We ran PBE+U on monoclinic Na₂NiSiO₄ (Pc) and found that its net magnetic moment μ is 0.25 μB/atom. We ran PET-OMAD-S (machine-learned potential) on zinc-blende CdTe (F-43m) (remark: without LO-TO splitting) and found that its maximum zone-center phonon frequency (no LO-TO splitting) is 143 cm⁻¹. In the lab, it shows a highest zone-centre phonon of 141 cm⁻¹ (Raman scattering). We ran r2SCAN meta-GGA on alpha-cristobalite GeO₂ and found that its mean atomic volume is 14.7 Å³/atom. In the lab, GeO2 (P42/mnm) shows a volume of 9.26 Å³/atom (diffraction). We ran GW (G₀W₀@PBE) on tetragonal Ca₂ScNbO₆ (P4/mmm) (under 4.5 GPa) and found that its theoretical direct gap E_g,dir is 2.880 eV. When a 2D sheet of SnO (uniaxial strain of +2.4% parallel to the shortest primitive vector) is calculated with DFT (PBE), the ionization energy is 5.36 eV. We ran r2SCAN meta-GGA on tetragonal Cd₂ZnTe₃ (I4̄m2) (ε_[001] = -3%, uniaxial) and found that its theoretical electronic band gap is 1.32 eV. When hexagonal AlIn₂GaO₆ (P6̄m2) is calculated with DFT (PBE), the mean atomic volume is 11.6 Å³/atom. We ran PET-MAD-S 1.6 (machine-learned potential) on GeSn4SeTe4 (I4mm) (remark: without LO-TO splitting) and found that its maximum zone-center phonon frequency (no LO-TO splitting) is 142 cm⁻¹. When NbCrP8 (C2) is calculated with DFT (PBEsol), the formation enthalpy is -0.38 eV atom⁻¹. We ran SevenNet-l3i5 (machine-learned potential) on RuCoNiSi6 (I4mm) and found that its lowest zone-center optical phonon frequency (negative if imaginary) is 118.6 cm⁻¹. When triclinic SnGeSi₂O₈ (P1) (ε_[001] = +0.75%, uniaxial) is calculated with rigid-ion Morse (force field) (remark: doubtful), the mean atomic volume is 20.2 Å³/atom. When D03 Fe₃Si is calculated with DFT (PBE), the net magnetic moment μ is 1.25 μB/atom. As measured, it has a saturation moment per atom of 1.27 μB (D0_3, 6.5 K, bulk, prepared at 800 C). We ran DFT (PBEsol) on hexagonal LiAg₃ (P6₃/mmc) and found that its DOS at E_F is 0.317 states/eV per atom. When EuB6 (Pm-3m) is calculated with revPBE, the net magnetic moment μ is 0.97 μB/atom. Experiment gives EuB6 (Pm-3m) a net moment of 1 μB/atom. When a 2D sheet of CoPd₅Br₂ is calculated with r2SCAN meta-GGA, the net magnetic moment μ is 0.56 μB/atom. We ran DFT (PBEsol) on rhombohedral HfZnO₃ (R32) (ε = +2.25% along [0001], all other strain components zero) and found that its mean nearest-neighbor separation is 2.028 angstrom, its minimum first-shell coordination distance d_min of Hf is 2.035 angstrom and its longest Hf–neighbour distance in the first coordination sphere is 2.173 angstrom. When LaScGe (I4/mmm) is calculated with PET-OMAD-S (machine-learned potential) (remark: without LO-TO splitting), the maximum zone-center phonon frequency (no LO-TO splitting) is 226 cm⁻¹. We ran PET-MAD-S 1.6 (machine-learned potential) on hexagonal TaWAl₆ (P6̄m2) and found that its mean atomic volume is 15.3 Å³/atom. We ran SevenNet-0 (machine-learned potential) on tetragonal MnFeNi₆ (P4/mmm) and found that its C44 is 76.18 GPa. We ran PET-OMat-S+D3(BJ) (machine-learned potential) on rhombohedral LaAlO₃ (R3̄c) (+2% (0001) biaxial strain) (remark: without LO-TO splitting) and found that its maximum zone-center phonon frequency (no LO-TO splitting) is 714 cm⁻¹. We ran CHGNet 0.3.0 (machine-learned potential) on monoclinic Bi₃SbPO₄Cl (Cm) (+2.4% equibiaxial strain in (001), other strain components zero) and found that its strain energy per atom is 7.673 meV atom⁻¹ and its average in-plane stress (σ_xx + σ_yy)/2 (tensile > 0) is 1.989 GPa. When Hg5Se2Te3 (R-3m) is calculated with DFT (PBE), the mean atomic volume is 27.4 Å³/atom. We ran DFT (PBE) on cubic BaTaO₃ (Pm3̄m) (+3% equibiaxial strain in (111), other strain components zero) and found that its density of electronic states g(E) within roughly 0.2 eV on either side of the Fermi level is 0.266 states/eV per atom, its strain energy per atom is 28.37 meV atom⁻¹ and its average in-plane stress (σ_xx + σ_yy)/2 (tensile > 0) is 10.49 GPa. When a 2D sheet of HfZr₂S₆ is calculated with HSE06@PBE, the theoretical electronic band gap is 2.07 eV. When Hf3V2Se8Te2 (P3m1) (+0.75% uniaxial strain along [1-100]) is calculated with PBE+D3(BJ), the density of electronic states g(E) within roughly 0.4 eV on either side of the Fermi level is 0.482 states/eV per atom, the degree of spin polarisation around E_F is 55.83 %, the maximum local spin moment is 1.345 μB, the strain energy per atom is 0.323 meV atom⁻¹ and the uniaxial stress (+ tensile, − compressive) is 0.618 GPa. When trigonal TiSn₃S₅Se₃ (P3m1) is calculated with DFT-LDA (remark: doubtful: the gap is so narrow that the bands may be crossed or inverted), the theoretical electronic band gap is 0.13 eV. We ran DFT (PBE) on cubic ordered CsI₀.₅Br₀.₅ (Fm3̄m) (-0.8% (001) biaxial strain) and found that its lowest zone-center optical phonon frequency (negative if imaginary) is 47.11 cm⁻¹. When orthorhombic MnCoPd₂ (Pmmm) (ε_[001] = +0.5%, uniaxial) is calculated with DFT (PBE), the mean atomic volume is 14.1 Å³/atom. When tetragonal TiTaAl₆ (P4/mmm) (-0.5% (001) biaxial strain) is calculated with EAM (force field), the mean atomic volume is 16.8 Å³/atom. When trigonal CoCu₃In₄ (P3m1) is calculated with DFT (PBEsol), the mean atomic volume is 17.7 Å³/atom. We ran r2SCAN meta-GGA on Sr3ZrTi2O9 (P4/mmm) (remark: doubtful) and found that its harmonic mean of the directional hole effective masses is 1.295 mₑ. When rhombohedral ordered Sr₀.₅Ca₀.₅O (R3̄m) (under 4 GPa) is calculated with DFT (PBEsol), the theoretical electronic band gap is 3.27 eV.